DFT results

Compound & Symmetry & System & Functional & Calculated band gap [eV] & observed \\
\hline
trigonal AlIn3P3As & P3m1 & +1.5% [0001] uniaxial strain, lateral dimensions fixed & GLLB-SC & 1.14 & - \\
trigonal ZnCdS2 & P3m1 & P3m1 configuration, 12% heteroatomic pairs & HSE06@PBE & 2.21 & - \\
trigonal SnSi4C5 & P3m1 & at p = 6 GPa & HSE06@PBE & 1.42 & - \\
rhombohedral CdK4P2 & R-3m & [11-20] axis strained uniaxially by +0.8% & DFT-LDA & 0.70 & - \\
TiHf2S3Se3 & - & freestanding sheet, biaxial in-plane strain ε = +1% & GGA-PBE & 0.44 & - \\
cesium hexaiodostannate(IV) double perovskite & - & (001) biaxial strain, ε∥ = -3%, ε⊥ = 0 & HSE06+D3(BJ) & 0.42 & - \\
GeSi2N4 & Cc & -1% biaxial strain in the (001) plane & HSE06@PBE & 4.85 & - \\
Cs2AgBiBr6 & P4/mmm & +1.5% uniaxial strain along [100] & HSE03 & 0.00 & unstrained Cs2AgBiBr6 (cubic double perovskite, Fm-3m): band gap = 2.05 eV (powder, UV-Vis absorption) \\